DFT results

## WSTe in R3m
rev-vdW-DF2 results
volume: 22 Å³ per atom

## L12 TiNi3
DFT-LDA results
volume: 11 Å³ per atom
lab value: TiNi3 (P63/mmc): volume = 11.67 Å³/atom (diffraction)

## IrNiGeSi in Pmc21
HSE06 hybrid DFT results
volume: 14 Å³ per atom

## MgSrCu2 in P63/mmc
PET-OMat-S (machine-learned potential) results
volume: 23 Å³ per atom

## AlN (aluminum nitride) in Fm-3m, -0.8% uniaxial deformation along [111]
r2SCAN meta-GGA results
volume: 8 Å³ per atom
lab value: unstrained AlN (P63mc): volume = 10.43 Å³/atom (diffraction)

## SrNi2Al9 in P6/mmm
r2SCAN+rVV10 results
volume: 17 Å³ per atom

## BaAgGe3 (barium silver germanide) in I4mm
HSE12 results
volume: 23 Å³ per atom

## Ta2CoAl3 intermetallic in R-3m, at 5 GPa
r2SCAN meta-GGA results
volume: 14 Å³ per atom